PBE+D3(BJ) run on In3Se2S in Cm finished: electron effective mass = 0.09 m_e
HSE06 run on zinc-blende aluminum monophosphide, (110) face, 13.5 Å film finished: calculated smallest direct gap = 2.155 eV [lab value: bulk AlP (F-43m): smallest direct gap = 3.62 eV (experimental value from Madelung's handbook)]
PBEsol run on InPd in R3̄m, tin-for-indium substitution (Sn_{In}), 1 in 16 finished: lattice constant a = 3.111 Å, lattice constant c = 12.73 Å, mean distance from the doped site to its 12 nearest neighbours = 2.945 Å, change in volume per atom = 0.147 %
PET-MAD-S 1.6 (machine-learned potential) run on Ga3Al2As5 in Imm2 finished: formation energy = -0.51 eV/atom
PBE run on Al₂AsBi₂In in Cm, (010) face, 4.5 Å film finished: electron affinity = 3.59 eV
PBEsol run on SnPbZrTiO6 in R3m finished: formation energy = -2.47 eV/atom
r2SCAN+D3(BJ) run on Mo2S3Se in P-3m1 finished: lattice constant a = 3.201 Å, lattice constant c = 25.00 Å
r2SCAN run on ZrSnSiGeO8 in Pmmm finished: formation energy = -2.40 eV/atom
PBE run on Al₂As₃K₄Na₂P in Cm finished: bulk modulus = 22 GPa
PBE run on O₈ScSi₂Ta in I4̄m2, antimony-for-silicon substitution (Sb_{Si}) (site 2 of 2), 1 in 6 finished: net spin moment of the cell = 0.999 μB, largest spin moment on one atom = 0.187 μB
LDA run on Cd2Hg2ZnTe5 in R3m, (11-20) surface, 9.3 Å film finished: ionization potential = 5.34 eV
SCAN run on Ga3AlAs4 in Cm, (010) surface, 8.1 Å film finished: ionization potential = 5.51 eV
PBE+D3(BJ) run on AsP₂Sb in P1, freestanding sheet, 1 layer (remark: doubtful) finished: ionization potential = 3.83 eV
HSE06 run on BST 50/50 (BaSrTi₂O₆) in Pm, vanadium-for-titanium substitution (site 2 of 2), 25% V finished: calculated widest gap near the Fermi level = 2.082 eV, calculated gap between filled and empty levels = 0.000 eV [lab value: Ba0.5Sr0.5TiO3 (alloy, Pm-3m): optical gap = 3.05 eV (film, spin-coated at 5500 rpm on Si, annealed at 850 C, Tauc plot from reflectance)]
optB86b-vdW run on titanium monosilicide (TiSi), thin (100)-oriented layer, about 7 Å thick finished: density of states within about 0.2 eV of the Fermi level = 0.671 states/eV per atom
HSE06@PBE run on wurtzite CdSe in P63mc, (10-10) surface, 7.5 Å film finished: calculated smallest direct gap = 2.118 eV [lab value: bulk CdSe (hexagonal, P63mc): band gap = 1.7 eV]
WC run on As₈Ga₅In₃ in Amm2, neutral indium-on-arsenic antisite defect (In_{As}) (site 1 of 5), 32-atom cell finished: calculated gap between filled and empty levels = 0.000 eV
PBE+D3(BJ) run on MgZnO2 in R-3m finished: volume = 9.7 Å³/atom
LAK run on LaO₆Ru₂Sb in R3, nitrogen-for-oxygen substitution (N_{O}) (next to 2 Ru), 16.7% N (remark: doubtful: the average over energy may be far from the value at the Fermi level itself, and can even change the other way) finished: density of states within about 0.4 eV of the Fermi level = 0.384 states/eV per atom
PBE run on C54 titanium disilicide, (100) face, 8.4 Å film finished: mean distance to the nearest neighbour = 2.486 Å, distance between the film's outermost nuclei = 7.152 Å, shortest distance between two atoms = 2.418 Å
LDA run on AlAs₂Ga in Cm finished: calculated band gap = 0.94 eV
PBE0@PBE run on GeSi5 in Imm2, (100) surface, 7.8 Å film, hydrogen-capped finished: calculated smallest direct gap = 2.552 eV
PBE run on Cd3HgMgTe5 in Cm finished: calculated band gap = 0.31 eV
PBEsol run on CsCl-type LiPd in Pm-3m, (110) surface, 8.3 Å film finished: surface energy = 1.18 J/m2
r2SCAN run on CuTi₂ in I4/mmm finished: lattice constant a = 2.926 Å, lattice constant c = 10.68 Å, density = 5.783 g/cm³, mean distance to the nearest neighbour = 2.693 Å, shortest distance between two atoms = 2.693 Å [lab value: a = 2.943 Å (MoSi2 type)]
HSE06@PBE run on Al₂GaN₃ in P3m1, neutral aluminum-on-gallium antisite defect (Al_{Ga}), under +2% of biaxial strain in the (0001) plane ({111} on the underlying cubic axes), 24-atom cell finished: calculated widest gap near the Fermi level = 4.109 eV, calculated gap between filled and empty levels = 4.109 eV [lab value: Al2GaN3 (alloy, P63mc): band gap = 4.87 eV (film, optical transmittance and reflectance)]
SevenNet-l3i5 (machine-learned potential) run on Cu₃Ni in Pm3̄m finished: formation energy = 0.01 eV/atom
PBE+D3(BJ) run on rhombohedral antimony(III) selenide, freestanding sheet, 1 layer finished: hole mass (harmonic mean over directions) = 0.589 m_e
r2SCAN+SOC run on α-thorium disilicide, (110) face, 5.8 Å film finished: density of states within about 0.2 eV of the Fermi level = 0.531 states/eV per atom
HSE03 run on AlIn₃N₆Sc₂, thin (010)-oriented layer, about 10 Å thick (on the ordered crystal's own axes), with P for the outermost N finished: calculated band gap = 0.00 eV
r2SCAN run on Ge₃N₈Si₃ in Pm finished: lattice constant a = 7.810 Å, lattice constant b = 2.993 Å, lattice constant c = 7.839 Å
PBEsol run on CGe₂Si₃ in Imm2, (100) face, 3.6 Å film finished: ionization potential = 5.04 eV